pyrophanite (TiMnO3) [R-3] / RPBE (remark: not the ground state) / largest on-site spin moment 3.983 Bohr magnetons; vs experiment: ordered moment = 4.55 μB (I, for Mn, neutron diffraction)
orthorhombic Mg3FeF8 [Cmmm], +5.4% shear, axes [010] and [100] / GGA-PBEsol / largest on-site spin moment 3.555 Bohr magnetons / total energy per atom referenced to zero strain 1.959 meV per atom / shear stress 1.031 GPa
rock-salt EuTe [Fm-3m] / PBEsol+U / largest on-site spin moment 6.870 Bohr magnetons; vs experiment: ordered moment = 6.94 μB (NaCl type, for Eu, extrapolated to 0 K)
cubic Ta2Co2O6F [Fd-3m] / r²SCAN / largest on-site spin moment 2.650 Bohr magnetons
trigonal CaMn2Sb2 [P-3m1], under 6 GPa / DFT-LDA / largest on-site spin moment 3.505 Bohr magnetons; vs experiment: CaMn2Sb2 (P-3m1) at ambient pressure: ordered moment = 3.46 μB (for Mn, neutron diffraction)
hexagonal SrMnO3 [P63/mmc], alternating spin-up and spin-down (0001) planes / RPBE / largest on-site spin moment 2.494 Bohr magnetons; vs experiment: SrMnO3 (Pm-3m): ordered moment = 2.6 μB (for Mn, 77 K, neutron diffraction)
rhombohedral Mg3VRhO6 [R-3c] / r²SCAN / largest on-site spin moment 1.910 Bohr magnetons
CeTe3, freestanding sheet, biaxial strain ε∥ = +2% / DFT-LDA / largest on-site spin moment 0.623 Bohr magnetons / total energy per atom referenced to zero strain 11.26 meV per atom / avg. in-plane σ2D (tension > 0) 3.779 N/m
rokühnite (H4FeO2Cl2) / HSE03 / largest on-site spin moment 3.655 Bohr magnetons
cubic Cs2RbCrF6 [Fm-3m] / r²SCAN / largest on-site spin moment 2.870 Bohr magnetons
Bi3Mn2FeO9 [C2/m] / PBE+U / largest on-site spin moment 4.290 Bohr magnetons
spinel FeCr2S4, -1.5% (001) biaxial strain / GGA-PBE (remark: not the ground state) / largest on-site spin moment 3.076 Bohr magnetons / total energy per atom referenced to zero strain 3.322 meV per atom / mean biaxial stress (tension positive) -1.846 GPa; vs experiment: unstrained FeCr2S4 (Fd-3m): ordered moment = 4.2 μB (powder, for Fe, neutron diffraction)